Computed values

Be3Zn4Si3O12(110) surface (No. 218); r2SCAN; surface energy: 1.2 J m-2
Sc2Ca9O12(01-12) surface (No. 164); r2SCAN; surface energy: 1.2 J m-2
Be3ZnO4 (No. 121); evGW0; theoretical bandgap: 7.9 eV
PaBa2As3 (No. 12); r2SCAN+rVV10; net magnetization: 0.0 μB/atom
CrSi2 (No. 66), spin polarisation off; r2SCAN; formation energy: -0.2 eV per atom [experiment: CrSi2 (P6222): formation enthalpy -0.334 eV/atom (298 K)]
Li2Ta5Ru3Ir3Al2Sn3 (C2), (010) surface; r2SCAN (remark: may be polar); surface energy: 2.4 J m-2
Sn2Mg2P2Te (No. 166); r2SCAN+rVV10; theoretical density: 4.60 g cm⁻³; E_hull (compound itself excluded from the hull): 139 meV/atom; E_coh per atom: 3.25 eV per atom
NiScGe (No. 62); r2SCAN; average volume per atom: 15 Å^3/atom
InCuBaS3 (No. 63); r2SCAN; theoretical density: 5.14 g cm⁻³; E_hull (compound itself excluded from the hull): 46 meV/atom; E_coh per atom: 4.06 eV per atom
Ta2BaS4 (No. 57); r2SCAN+rVV10; theoretical density: 6.81 g cm⁻³; E_hull (compound itself excluded from the hull): -3 meV/atom; E_coh per atom: 6.10 eV per atom
BaAs2N4 (I422); HSE06; theoretical minimum direct band gap: 4.01 eV; theoretical Eg^SOC: 4.01 eV; theoretical density: 4.76 g cm⁻³; E_hull (compound itself excluded from the hull): 483 meV/atom
ordered K0.5Na0.5GaO2 (No. 5); HSE06; formation energy: -1.9 eV per atom
orthorhombic langbeinite-type K2Ca2S3O12(100) surface; r2SCAN; surface energy: 0.6 J m-2
Ta6BaO16 (No. 38); HSE06; net magnetization: 0.0 μB/atom
Hf2Nb2Ge2C3 (R-3m); r2SCAN; net magnetization: 0.0 μB/atom
ZnSrO2 (No. 62); a hybrid's calculation of manganese's light (HSE06 ΔSCF on r2SCAN+U's structure, scaled to measurement); Mn²⁺ emission energy: 2.15 eV